First-principles data

| crystal | symmetry | system | functional | remark | volume [Å³/atom] | observed |
|---|---|---|---|---|---|---|
| tetragonal IrMoTaMn | P4/nmm, no. 129 | - | PET-OMat-S (machine-learned potential) | - | 15 | - |
| HFeOSe | Pm | - | PET-OMat-S (machine-learned potential) | doubtful: it relaxed to a cell whose proportions differ from the given one's by over 8% | 15 | - |
| monoclinic AlBN2 | P2_1/m, no. 11 | - | r²SCAN+D3(BJ) | - | 11 | - |
| hexagonal MnZr3Sc3Sb2 | P-62m, no. 189 | pressurized to 2 GPa | DFT-PBEsol | - | 21 | - |
| monoclinic Y3La3P2As4 | C2, no. 5 | +1.5% strain applied along the [010] axis | DFT-PBEsol | - | 26 | - |
| trigonal PtRh2Mg6 | P-3m1, no. 164 | ε_biax = +1% in the (0001) plane | PET-OMAD-S (machine-learned potential) | - | 17 | - |
| rhombohedral MoVO2 | R-3m, no. 166 | - | DFT (r2SCAN) | - | 11 | - |
| hexagonal zinc telluride | P6_3mc, no. 186 | -1% strain applied along the [11-20] axis | PET-OMAD-S+D3(BJ) (machine-learned potential) | - | 27 | unstrained ZnTe (P63mc): volume 27.59 Å³/atom (diffraction) |
| tetragonal TaRuPb2O6 | P4/mmm, no. 123 | pressurized to 15 GPa | DFT-PBEsol | - | 12 | - |
| monoclinic Hg2MgS3 | Cc, no. 9 | - | SevenNet-0 (machine-learned potential) | - | 26 | - |
| BaMgPF | P4/nmm | - | r²SCAN+rVV10 | - | 22 | - |
| Mg2Hg3ZnS6 | P3m1 | - | MACE-MPA-0+D3(BJ) (machine-learned potential) | - | 24 | - |
| tetragonal HfTi2SrO6 | P4/mmm, no. 123 | pressurized to 2 GPa | DFT (LDA) | - | 11 | - |
| monoclinic C2H4Sb4 | P2_1/c, no. 14 | ε_biax = +2% in the (010) plane | rVV10 | - | 19 | - |
| PtCo3 | Pm-3m | - | DFT (LDA) | - | 11 | - |
| tetragonal Nb2BiInO8 | I-4, no. 82 | - | DFT (r2SCAN) | - | 12 | - |
| monoclinic B6As5Sb | Cm, no. 8 | ε_biax = +2% in the (001) plane | DFT-PBEsol | - | 15 | - |
| rhombohedral Sn2Ge2Si3 | R3m, no. 160 | ε_biax = +0.8% in the (0001) plane | SevenNet-l3i5 (machine-learned potential) | - | 26 | - |
| tetragonal Ga2BeTe4 | I-4, no. 82 | ε_biax = -1% in the (001) plane | DFT-PBEsol | - | 27 | - |
| BaGa2GeO6 | R3 | R3 order with 67% unlike pairs | hybrid DFT (HSE06) | - | 14 | - |
| tetragonal zircon BiVO4 | I41/amd | -2.4% biaxial strain in the (001) plane | PET-OMat-S (machine-learned potential) | - | 14 | unstrained BiVO4 (I41/amd): volume 14.63 Å³/atom (diffraction) |
| monoclinic Hf2Ru2C3 | C2/m, no. 12 | - | DFT-PBEsol | - | 12 | - |
| orthorhombic Pb3Mg2S3Se2 | Imm2, no. 44 | pressurized to 4 GPa | DFT (r2SCAN) | - | 23 | - |
| tetragonal Al4Ru5Nb | P4/mmm, no. 123 | - | hybrid DFT (HSE06) | - | 14 | - |